First-principles data

When Ge₃S₂Se₄ [P3̄m1] is calculated with r2SCAN+D3(BJ), the volume is 22 Å³ per atom.

When BNO₄ [P3₁21] is calculated with GGA-PBE, the volume is 8 Å³ per atom.

We ran GGA-PBEsol on FeCoNi₂ [Pmm2] (biaxial ε_∥ = -1%, (001) plane) and found that its volume is 10 Å³ per atom.

We ran PBE+U on CsK₃Mn₂F₁₂ [P4̄m2] and found that its volume is 18 Å³ per atom.

When MnZnTe2 [Cm] (+1.5% biaxial strain in the (010) plane) is calculated with GGA-PBE, the volume is 31 Å³ per atom.

We ran r²SCAN on Ag₂CuSn [Pmm2] (-0.5% [001] uniaxial strain) and found that its volume is 17 Å³ per atom.

In the lab, CaGaGeH (P3m1) shows a volume of 17.90 Å³/atom (diffraction). When CaGaGeH [P3m1] is calculated with r²SCAN, the volume is 18 Å³ per atom.

Experimentally, Mg (P63/mmc) has a volume of 23.24 Å³/atom (diffraction). When hexagonal close-packed magnesium is calculated with revPBE, the volume is 23 Å³ per atom.